DFT results

With HSE06, we obtain for HgPbS2 (P-4m2) (at 1 GPa) a lattice constant a of 4.366 Å, a lattice constant c of 6.296 Å, a calculated density of 6.528 g/cc, a nearest-neighbor distance averaged over all atoms of 2.634 Å, a min. S–1NN distance of 2.572 Å and a distance from S to its farthest first-shell neighbor of 2.823 Å.
Calculations on HfZr2Ru3 (P4/mmm) with r²SCAN yield a lattice constant a of 3.250 Å, a lattice constant c of 9.752 Å, a calculated density of 10.71 g/cc and a nearest-neighbor distance averaged over all atoms of 2.811 Å.
With r²SCAN, we obtain for rock salt indium monoselenide (Fm3̄m) a lattice constant a of 5.863 Å, a calculated density of 6.387 g/cc, a nearest-neighbor distance averaged over all atoms of 2.931 Å, a min. Se–1NN distance of 2.931 Å and a distance from Se to its farthest first-shell neighbor of 2.931 Å. Measurements on InSe (phase not stated) find a density of 5.55 g/cm³.
Calculations on Ca1 Hf1 Na2 Te4 (P2/m) (ε_biax = -2.4% in the (001) plane) with HSE06 yield a lattice constant a of 7.431 Å, a b lattice parameter of 4.199 Å, a lattice constant c of 7.962 Å, a calculated density of 5.412 g/cc, a nearest-neighbor distance averaged over all atoms of 3.002 Å and a min. Te–1NN distance of 2.885 Å.
Calculations on Ba1 Be2 P2 (I4/mmm) with r²SCAN yield a lattice constant a of 3.750 Å, a lattice constant c of 12.87 Å, a calculated density of 3.988 g/cc and a nearest-neighbor distance averaged over all atoms of 2.459 Å.
With r²SCAN, we obtain for As1 Mg1 Na1 (F4̄3m) a lattice constant a of 6.486 Å, a calculated density of 2.975 g/cc and a nearest-neighbor distance averaged over all atoms of 2.808 Å.
With r²SCAN, we obtain for Ti5Pd (P4/mmm) a lattice constant a of 2.919 Å, a lattice constant c of 11.76 Å, a calculated density of 5.729 g/cc and a nearest-neighbor distance averaged over all atoms of 2.818 Å.
Calculations on Ca1 Cd2 Te5 Zn2 (R3m) (uniaxial strain ε = +1.5% along [0001]) with HSE06 yield a lattice constant a of 4.533 Å, a lattice constant c of 58.22 Å, a calculated density of 4.971 g/cc, a nearest-neighbor distance averaged over all atoms of 2.765 Å, a min. Ca–1NN distance of 2.980 Å and a distance from Ca to its farthest first-shell neighbor of 3.146 Å.
With r²SCAN, we obtain for delafossite YCuO₂ (R3̄m) a lattice constant a of 3.533 Å, a lattice constant c of 17.00 Å, a calculated density of 5.001 g/cc and a nearest-neighbor distance averaged over all atoms of 1.927 Å. As measured, it has a = 3.53, c = 17.13 Å (3-layer polytype, powder).
With r²SCAN, we obtain for Mg1 O3 Zn2 (I4/mmm) (at 6 GPa) a lattice constant a of 2.977 Å, a lattice constant c of 12.62 Å, a calculated density of 6.027 g/cc, a nearest-neighbor distance averaged over all atoms of 2.094 Å, a min. O–1NN distance of 2.082 Å and a distance from O to its farthest first-shell neighbor of 2.120 Å.
With r²SCAN, we obtain for C1 Sn1 Y3 (Pm3̄m) a lattice constant a of 4.887 Å, a calculated density of 5.654 g/cc, a nearest-neighbor distance averaged over all atoms of 2.646 Å and an average distance d_avg from Sn to the 12 nearest atoms of 3.456 Å.
Calculations on Pb1 S1 Se1 Sn1 (P2₁/m) with r²SCAN yield a lattice constant a of 7.388 Å, a b lattice parameter of 4.248 Å, a lattice constant c of 7.475 Å, a calculated density of 6.596 g/cc, a nearest-neighbor distance averaged over all atoms of 2.795 Å and an angle between the a and c axes of the conventional cell of 110.3 degrees.
Calculations on Cd2 Mg1 Se4 Zn1 (Pm) with r²SCAN yield a lattice constant a of 6.911 Å, a b lattice parameter of 4.213 Å, a lattice constant c of 7.319 Å, a calculated density of 4.912 g/cc, a nearest-neighbor distance averaged over all atoms of 2.539 Å and an angle between the a and c axes of the conventional cell of 90.05 degrees.
With HSE06, we obtain for Cd2 Cs1 P2 Rb1 (P4mm) a lattice constant a of 4.542 Å, a lattice constant c of 8.511 Å, a calculated density of 4.778 g/cc, a nearest-neighbor distance averaged over all atoms of 2.992 Å, a min. P–1NN distance of 2.728 Å and a distance from P to its farthest first-shell neighbor of 2.743 Å.
Calculations on Ag5 Pt1 (Pmmm) with r²SCAN (remark: doubtful: the k-mesh, or the interpolation on it, may be too coarse) yield a lattice constant a of 2.865 Å, a b lattice parameter of 4.085 Å and a lattice constant c of 8.632 Å.
Calculations on Cs4 S1 Se1 (R3̄m) with r²SCAN yield a lattice constant a of 5.874 Å, a lattice constant c of 28.80 Å, a calculated density of 3.720 g/cc and a nearest-neighbor distance averaged over all atoms of 3.561 Å.
With PBEsol, we obtain for Nb2PtPd3 (Pmm2) a lattice constant a of 2.799 Å, a b lattice parameter of 3.925 Å, a lattice constant c of 8.368 Å, a calculated density of 12.65 g/cc and a nearest-neighbor distance averaged over all atoms of 2.769 Å.
Calculations on Cs2TeCl4I2 (I4/mmm) with r²SCAN yield a lattice constant a of 8.047 Å, a lattice constant c of 10.51 Å, a calculated density of 3.849 g/cc, a nearest-neighbor distance averaged over all atoms of 2.941 Å, a min. I–1NN distance of 2.946 Å and a distance from I to its farthest first-shell neighbor of 2.946 Å.
With r²SCAN, we obtain for O4 W2 Zn1 (Fd3̄m) a lattice constant a of 8.523 Å, a calculated density of 10.66 g/cc, a nearest-neighbor distance averaged over all atoms of 1.936 Å, a min. W–1NN distance of 2.121 Å and a distance from W to its farthest first-shell neighbor of 2.121 Å.
With r²SCAN, we obtain for Al2 P1 Sb1 (Pmc2₁) (uniaxial strain ε = -1.2% along [001]) a lattice constant a of 4.111 Å, a b lattice parameter of 7.132 Å, a lattice constant c of 6.672 Å, a calculated density of 3.509 g/cc, a nearest-neighbor distance averaged over all atoms of 2.450 Å and a min. P–1NN distance of 2.377 Å.
With r²SCAN, we obtain for Pb5 S4 Se2 Sn1 (P3̄m1) a lattice constant a of 4.253 Å, a lattice constant c of 20.85 Å, a calculated density of 7.327 g/cc and a nearest-neighbor distance averaged over all atoms of 2.996 Å.
Calculations on Al6 As5 Sb1 (P3m1) (ε_biax = -3% in the (0001) plane) with r²SCAN yield a lattice constant a of 3.950 Å, a lattice constant c of 20.29 Å, a calculated density of 3.988 g/cc, a nearest-neighbor distance averaged over all atoms of 2.444 Å, a min. Al–1NN distance of 2.432 Å and a distance from Al to its farthest first-shell neighbor of 2.647 Å.
With HSE06, we obtain for tetragonal hafnia a lattice constant a of 3.576 Å, a lattice constant c of 5.185 Å, a calculated density of 10.54 g/cc, a nearest-neighbor distance averaged over all atoms of 2.064 Å, a min. O–1NN distance of 2.064 Å and a distance from O to its farthest first-shell neighbor of 2.064 Å. Experiment gives HfO2 (phase not stated) a density of 10.2 g/cm³.
Calculations on Ca4 Fe1 N2 Ni1 Pt2 (I4/mmm) with r²SCAN yield a lattice constant a of 7.013 Å, a lattice constant c of 7.136 Å, a calculated density of 6.558 g/cc, a nearest-neighbor distance averaged over all atoms of 2.316 Å, a min. N–1NN distance of 1.783 Å and a distance from N to its farthest first-shell neighbor of 1.785 Å.